Calculated properties

Task: estimate the PBE result for LiNbSe3 (C2/c).
Answer: electronic DOS in a window of about ±0.4 eV centered on the Fermi energy 0.290 states/eV per atom

Q: What does PBE give for PtMoTe4 (P-6m2) (+1% biaxial strain in the (0001) plane)?
A: The electronic DOS in a window of about ±0.2 eV centered on the Fermi energy is 0.484 states/eV per atom.

Task: estimate the PET-OMat-S (machine-learned potential) result for Si2N2O (Cmc21) (-2.4% biaxial strain in the (001) plane).
Answer: strain energy per atom 13.65 meV per atom and half-trace of the in-plane stress tensor (compression negative) -6.956 GPa

Q: What does r2SCAN+D3(BJ) give for Li3AlGa2S3Se3 (Cm)?
A: The average distance from the Li site to its 4 nearest neighbors is 2.628 angstrom.

Task: estimate the PBE result for CoSi2 (I4/mmm) (at 4 GPa).
Answer: electronic DOS in a window of about ±0.2 eV centered on the Fermi energy 0.341 states/eV per atom, Fermi-surface average of v_F 5.927 10⁵ m/s and ΔH relative to P-3m1 46.94 meV per atom

Task: estimate the r2SCAN result for a sheet of Bi2S3 (-1% biaxial strain in its plane).
Answer: lowest zone-centre optic mode frequency (negative when imaginary) 31.25 cm⁻¹

Q: What does PBE give for TiGeO4 (Pmmm) (+1% uniaxial strain along [100])?
A: The m_e* is 0.45 m_0.

Task: estimate the PET-OMAD-S (machine-learned potential) result for AuInSn2 (P4mm) (+0.5% biaxial strain in the (001) plane).
Answer: cell volume per atom 23.3 Å³ per atom

Q: What does PBE+D3 give for MgZnTe2 (P3m1) (-1.2% biaxial strain in the (0001) plane)?
A: The cell volume per atom is 30.3 Å³ per atom.

Q: What does LDA give for W3Mo3Co7 (R3m) (on the lattice of Nb3Mo3Co7)?
A: The average nearest-neighbor distance is 2.454 angstrom and the average distance from the W site to its first coordination shell is 2.776 angstrom.

Q: What does BLYP give for bcc In?
A: The cell volume per atom is 31.4 Å³ per atom.
Measurements on In (I4/mmm) find a volume of 26.14 Å³/atom (diffraction).

Q: What does PBEsol give for Fe3NiB2 (Fmm2) (-1% uniaxial strain along [001])?
A: The electronic DOS in a window of about ±0.2 eV centered on the Fermi energy is 0.750 states/eV per atom, the near-E_F spin polarization is -19.64 %, the maximum local spin moment is 1.981 μB, the strain energy per atom is 0.916 meV per atom and the axial stress under uniaxial loading (tensile positive) is -3.338 GPa.